DFT results

Within DFT-HSE06, NaCl-type CdS is found to have a calculated least direct gap of 2.77 eV, a density of 5.92 g/cm³ and an energy above competing phases of 136 meV/atom. In experiments on CdS (P63mc), the band gap is 2.58 eV (at 1.3 K). In experiments on CdS (wurtzite, zincblende), the density is 4.82 g/cm³ (300 K).